{"formula": "LiNbO3", "sg": "No. 62", "xc": "HSE06 hybrid DFT", "calculated band-gap energy [eV]": 3.98, "observed": "LiNbO3 (trigonal, R3c): band gap 4.2 eV (single crystal)"}
{"formula": "BaMg2P2", "sg": "No. 164", "xc": "r²SCAN with independent particles and G0W0's gap", "spread in the absorption edge across light polarizations [eV]": 0.00, "ion-clamped dielectric constant within the independent-particle approximation (IPA)": 6.71, "photovoltaic efficiency limit for an absorber thickness of 500 nm [%]": 4.8, "absorption coefficient at 589 nm [per μm]": 0.00}
{"formula": "GaGeSi3As", "sg": "P212121", "case": "(104) surface", "xc": "r2SCAN meta-GGA", "ionization potential [eV]": 4.86}
{"formula": "OsGe2", "sg": "No. 12", "xc": "r2SCAN meta-GGA", "degree of current spin polarization (negative when minority-spin dominated) [%]": 0.00, "ω_p,min over all directions [eV]": 0.47, "free-carrier plasma frequency along the direction where it is highest [eV]": 1.06, "electron mean free path–resistivity product λρ_0 [10⁻¹⁶ Ω m²]": 185.3, "ρ_0λ along the optimal transport axis [10⁻¹⁶ Ω m²]": 106.2, "worst-axis ρλ product [10⁻¹⁶ Ω m²]": 425.4}
{"formula": "ferroelectric LiTaO3", "sg": "R3c", "xc": "HSE06 hybrid DFT", "calculated band-gap energy [eV]": 5.42, "observed": "band gap 4.7 eV"}
{"formula": "Sr2La2Ge2O9", "sg": "No. 14", "xc": "HSE06 hybrid DFT", "calculated band-gap energy [eV]": 5.19}
{"formula": "HfAu2", "sg": "No. 180", "case": "spin-orbit: if heavy", "xc": "the bands' velocities (r²SCAN, with PBEsol's spin-orbit correction)", "plasma energy ħω_p calculated with r2SCAN, including any SOC shift [eV]": 2.63}
{"formula": "BaAgCuSiTe4", "sg": "No. 9", "xc": "r2SCAN meta-GGA", "volume [Å³/atom]": 31.9}
{"formula": "CaDyNi3P3O", "sg": "No. 129", "xc": "r2SCAN meta-GGA", "remark": "4f moments left out", "net magnetic moment μ [μB/atom]": 0.00}
{"formula": "ZnTiN2", "sg": "No. 156", "xc": "DFT (PBEsol)", "E_f [eV atom⁻¹]": -0.92}
{"formula": "Rb4ThSe8", "sg": "No. 82", "xc": "HSE06 hybrid DFT", "calculated smallest direct band-gap energy E_g,dir [eV]": 2.40, "calculated SOC-corrected band gap [eV]": 2.35}
{"formula": "Tb4CuAl12", "sg": "No. 229", "xc": "r2SCAN meta-GGA", "density [g/cm3]": 5.34, "energy relative to competing phases [meV atom⁻¹]": 29, "Fermi-level density of states [per eV per atom]": 0.31}
{"formula": "Ca9Pd", "sg": "No. 162", "xc": "r2SCAN meta-GGA", "lowest plasma energy ħω_p over all polarisations [eV]": 3.23, "ω_p,mid/ω_p,max (principal values)": 1, "α_sol (flat surface) [%]": 24, "visible light transmittance of a film 10 nm thick [%]": 66, "Q_LSP (−ε′/ε″) at 633 nm": 2.32, "optical reflectance for 633 nm light [%]": 79}
{"formula": "CrB2P4", "sg": "No. 194", "xc": "HSE06 hybrid DFT", "maximum atomic magnetic moment μ_max [μ_B]": 1.55, "spontaneous magnetization [T]": 0.00}
{"formula": "MgSnAsP", "sg": "No. 9", "xc": "r2SCAN meta-GGA", "compression modulus [GPa]": 58}
{"formula": "Sr3As4", "sg": "No. 43", "case": "temperature: 300", "xc": "self-consistent phonons (a learned potential corrected by r²SCAN+rVV10, on DFT's structure as the potential relaxed it when warm)", "lowest static phonon frequency in the supercell at 300 K (SCPH, r2SCAN-corrected potential) [1/cm]": 35, "static frequency of the softest cell-doubling mode at 300 K (SCPH, r2SCAN-corrected potential) [1/cm]": 35, "static frequency of the lowest Γ-point optical phonon at 300 K from SCPH with an r2SCAN-corrected potential [1/cm]": 58, "anharmonicity measure σ at 300 K from SCPH with an r2SCAN+rVV10-corrected potential": 0.21, "mean atomic volume at 300 K by SCPH with an r²SCAN-corrected machine-learned force field [Å³/atom]": 28.64, "vibrational free energy at 300 K from SCPH with an r2SCAN-corrected potential [meV atom⁻¹]": -42.7, "observed": "volume 28.30 Å³/atom (diffraction)"}
{"formula": "GaCrF6", "sg": "R-3", "case": "temperature: 300", "xc": "Boltzmann equation in the hybrid HSE06", "HSE06-BTE average phonon linewidth normalized by frequency at 300 K [%]": 1.92, "coherence fraction κ_C/κ_L at 300 K (HSE06, BTE) [%]": 4.29}
{"formula": "CaY4As4Te", "sg": "No. 87", "xc": "r2SCAN meta-GGA", "compression modulus [GPa]": 70}
{"formula": "MnPd8", "sg": "No. 139", "xc": "DFT (PBEsol)", "electron-phonon resistivity at 300 K along the direction of highest conductivity [μΩ-cm]": 8.92, "mean spin polarization of the phonon-limited electrical conductivity [%]": 41, "absolute value of the average spin polarisation of the phonon-limited current [%]": 41, "maximum current spin polarization in any direction (electron–phonon scattering only) [%]": 42}
{"formula": "Mg2ZnN2", "sg": "No. 139", "case": "gap: HSE06, wavelength: 193, period: 100, width: 30, height: 150", "xc": "PBEsol with the gap of HSE06, with independent particles", "film n at 193 nm": 2.25, "imaginary part of the film's refractive index at 193 nm": 1.21}
{"formula": "Hf3Ti2B8Sb", "sg": "No. 187", "xc": "r2SCAN meta-GGA", "volume [Å³/atom]": 10.9}
{"formula": "Lu3Cu3Sb4", "sg": "No. 220", "case": "temperature: 600, bands: hse06, carriers: holes, doping: 19", "xc": "strained cells' stresses (r²SCAN+rVV10)", "longitudinal modulus used as AMSET input [GPa]": 167}
{"formula": "NbIr2B2", "sg": "No. 9", "xc": "r2SCAN meta-GGA", "E_f [eV atom⁻¹]": -0.54}
{"formula": "alpha-Ca3N2", "case": "(211)-oriented surface", "xc": "r2SCAN meta-GGA", "remark": "may be polar", "γ_surf [J/m²]": 1.10}